| Crystal | Space group | System | Functional | Remark | Result | experimental value |
|---|---|---|---|---|---|---|
| Mn4 Se3 Te1 | - | 2D sheet, +0.75% uniaxial strain along a shortest lattice vector | PBEsol | - | average DOS within approximately ±0.2 eV of the Fermi level 0.491 states/eV per atom; spin polarization around the Fermi energy 37.96 %; largest atomic spin magnetic moment 1.572 μB; strain-induced change in total energy 0.068 meV/atom; uniaxial membrane stress (negative in compression) 0.172 N/m | - |
| Al2 As2 Ga1 In1 Sb2 | Pm | +2.4% biaxial strain in the (001) plane | HSE03 | - | computed bandgap 0.0 eV | - |
| CuAgCl2 | P-4m2 | - | MS2 | - | E_f -0.3 eV/atom | - |
| manganese silver germanide (Mn6AgGe4) | R-3m | - | PBE | - | E_f 0.0 eV/atom | - |
| InAlNSb | R3m | - | LDA | - | average DOS within approximately ±0.2 eV of the Fermi level 0.206 states/eV per atom; shear modulus (VRH average) 24.19 GPa; aggregate Young's modulus Y (VRH) 65.59 GPa; elastic tensor component C11 106.1 GPa; elastic tensor component C12 60.42 GPa; elastic tensor component C13 50.68 GPa | - |
| FeNi2 intermetallic | Cmmm | - | PBEsol | - | E_f -0.1 eV/atom | - |
| silver chromium zirconium telluride (AgCrZrTe4) | P2/m | - | PBEsol | - | largest atomic spin magnetic moment 3.022 μB | - |
| IrZrP2 | P4/nmm | - | r²SCAN | - | lowest zone-centre optic mode frequency (negative when imaginary) 62.92 cm^-1 | - |
| tungsten molybdenum sulfide (WMoS4) | P-6m2 | - | rVV10 | - | atomic volume 19 A^3/atom | - |
| Cu3Co intermetallic | Imm2 | - | PBEsol | - | total magnetic moment per atom 0.3 μB per atom | - |
| N1 Na1 Se2 | Imm2 | - | PBE | - | crystal density 2.788 g/cm^3; mean nearest-neighbour distance 1.958 Å; length of lattice vector a 5.338 Å; b 7.393 Å; lattice parameter c 5.884 Å; average distance from the Se site to its first coordination shell 1.809 Å | - |
| copper indium gallium oxide (Cu2InGaO4) | P-3m1 | +2.4% biaxial strain in the (0001) plane | MACE-MPA-0+D3(BJ) (machine-learned potential) | - | atomic volume 13 A^3/atom | - |
| GeSiO4 | P63 | +1.5% uniaxial strain along [0001] | PBEsol | - | direction-averaged hole mass mh (harmonic mean) 2.102 m₀; strain-induced change in total energy 2.027 meV/atom; uniaxial stress σ (positive in tension) 2.704 GPa | - |
| TaW3Si8 | C2/m | +3% uniaxial strain along [100] | PBE | - | length of lattice vector a 8.848 Å; b 3.215 Å; lattice parameter c 12.60 Å; crystal density 9.301 g/cm^3; mean nearest-neighbour distance 2.633 Å; shortest W nearest-neighbour distance 2.615 Å | - |
| Ge2 Se3 Sn1 | Cm | +1.6% biaxial strain in the (001) plane | SevenNet-0 (machine-learned potential) | - | strain-induced change in total energy 0.994 meV/atom; mean in-plane normal stress in the tension-positive convention 0.432 GPa | - |
| NiCO3 | R-3c | +3% shear strain between [11-20] and [1-100] | mBJ | - | largest atomic spin magnetic moment 1.813 μB | NiCO3 (R-3c): ordered moment 1.9 μB (for Ni, at 4.5 K, by neutron diffraction, on a powder) |
| zinc hafnium tin oxide (Zn2HfSnO6) | P21/c | -1.5% biaxial strain in the (010) plane | PBEsol | - | largest Sn–ligand distance in the first coordination shell 2.093 Å; lattice strain perpendicular to the (010) planes 1.211 % | - |
| ScSi2VO8 | I-4m2 | - | LDA | - | computed bandgap 1.1 eV | - |
| O2 Se1 Sn1 Ti1 | Pmm2 | - | revTPSS | - | computed bandgap 0.0 eV | - |
| In1 Sb1 Se1 Te2 | - | 2D sheet | PBE | doubtful | E_vac − E_VBM 5.4 eV | - |
| C2 Ge1 Si1 | C2/m | - | PBE | - | length of lattice vector a 9.358 Å; b 2.777 Å; lattice parameter c 7.015 Å; crystal density 4.560 g/cm^3; mean nearest-neighbour distance 1.786 Å; conventional unit cell angle β 94.56 deg | - |
| rock-salt CdTe | Fm-3m | -2.25% uniaxial strain along [110], other dimensions held | PET-OMat-S (machine-learned potential) | - | strain-induced change in total energy 3.054 meV/atom; uniaxial stress σ (positive in tension) -1.556 GPa | - |
| strontium calcium titanium oxide (SrCaTi2O6) | I-42m | -4.5% biaxial strain in the (001) plane | GW (G0W0@PBE) | - | computed bandgap 4.0 eV | - |
| CoPd3Si8 | Pmmm | - | PBEsol | - | atomic volume 15 A^3/atom | - |